DFT results

Task: estimate the GFN1-xTB (tight binding) result for willemite-II silicon nitride ((001) plane strained biaxially by -2%).
Answer: computed VBM–CBM gap 4.56 eV
In the lab, unstrained Si3N4 (amorphous) shows a band gap of 5.0 eV (298 K).

Q: What does HSE06@PBE give for M'-type lutetium tantalate?
A: The computed VBM–CBM gap is 6.01 eV.

Task: estimate the DFT (PBEsol) result for the lead zirconium titanium oxide Pb3ZrTi2O9 [Cmmm, No. 65].
Answer: computed VBM–CBM gap 2.02 eV

Task: estimate the mBJ result for AgHgPS3 [Cc].
Answer: computed VBM–CBM gap 1.77 eV

Task: estimate the r2SCAN meta-GGA result for O8PPb3V [R3m, No. 160].
Answer: computed VBM–CBM gap 3.46 eV

Task: estimate the GW (G₀W₀@PBE) result for hafnium oxide (HfO2) [P-3m1, No. 164].
Answer: computed VBM–CBM gap 6.32 eV
In experiments on HfO2 (monoclinic, P21/c), the band gap is 5.8 eV.

Q: What does RPBE give for the chromium aluminum fluoride CrAlF5 [Immm, No. 71] (lattice fixed to that of CrGaF5)?
A: The computed VBM–CBM gap is 0.00 eV.

Q: What does GW (G₀W₀@PBE) give for InAlP2 [P-4m2] (+1.6% biaxial strain in the (001) plane, other dimensions held)?
A: The computed VBM–CBM gap is 2.05 eV.
As measured, In0.5Al0.5P (zincblende random alloy, F-43m) has a smallest direct gap of 2.6 eV (film, low-temperature optical absorption).

Q: What does HSE06@PBE give for the barium strontium hafnium oxide BaSrHf2O6 [P4/mmm, No. 123] ((001) plane strained biaxially by +1.5%)?
A: The computed VBM–CBM gap is 5.34 eV.

Q: What does DFT (PBE) give for intermetallic Fe2Pt3Ni3 [Cmmm, No. 65]?
A: The computed VBM–CBM gap is 0.00 eV.

Q: What does DFT (PBE) give for GeSi2Sn [R3m, No. 160] (-0.5% uniaxial strain parallel to [0001])?
A: The computed VBM–CBM gap is 0.00 eV.

Task: estimate the DFT (PBEsol) result for a sheet of InSbSe2Te.
Answer: computed VBM–CBM gap 0.62 eV

Task: estimate the HSE06@PBE result for BeZn3O4 [I-42m].
Answer: computed VBM–CBM gap 3.43 eV

Task: estimate the HSE06@PBE result for defect chalcopyrite cadmium gallium selenide [I-4, No. 82] (biaxially strained by -3% in the (001) plane, cell otherwise fixed).
Answer: computed VBM–CBM gap 2.35 eV
Experimentally, unstrained CdGa2Se4 (I-4) has a band gap of 2.43 eV (single crystal, photoelectric measurements).

Q: What does PBE+D3(BJ) give for Al2PSb [P3m1, No. 156] (-3% uniaxial strain parallel to [11-20]) (remark: doubtful: the gap is so narrow that the bands may be crossed or inverted)?
A: The computed VBM–CBM gap is 0.14 eV.

Q: What does r2SCAN meta-GGA give for CN4Nb5 [R-3m, No. 166]?
A: The computed VBM–CBM gap is 0.00 eV.

Q: What does DFT (PBE) give for a sheet of GeCrTe3?
A: The computed VBM–CBM gap is 0.20 eV.

Task: estimate the DFT (PBEsol) result for the hafnium vanadium nitride Hf2VN3 [I4/mmm, No. 139].
Answer: computed VBM–CBM gap 0.00 eV

Task: estimate the DFT-LDA result for the indium gallium aluminum nitride In5GaAl2N8 [Cm, No. 8] (biaxially strained by -3.6% in the (001) plane, cell otherwise fixed).
Answer: computed VBM–CBM gap 0.75 eV

Task: estimate the DFT (PBEsol) result for the cobalt platinum silicide CoPtSi2 [Pmc2_1, No. 26] ((001) plane strained biaxially by +0.75%).
Answer: computed VBM–CBM gap 0.00 eV

Q: What does WC give for titanium monosilicide (TiSi) [Cmmm, No. 65] ((100) plane strained biaxially by -2.4%)?
A: The computed VBM–CBM gap is 0.00 eV.
In experiments on unstrained TiSi (Pnma), the band gap is 0 eV (metallic, no gap).

Task: estimate the DFT (PBE) result for Al2B2GaN5 [R3m, No. 160] (ordered, space group R3m, 25% unlike pairs).
Answer: computed VBM–CBM gap 2.69 eV

Task: estimate the PW91 result for the cadmium lead selenide CdPbSe2 [P4/mmm, No. 123].
Answer: computed VBM–CBM gap 0.00 eV

Q: What does DFT (PBEsol) give for the molybdenum thallium telluride Mo3TlTe3 [P6_3/m, No. 176] ((10-10) plane strained biaxially by -0.5%)?
A: The computed VBM–CBM gap is 0.00 eV.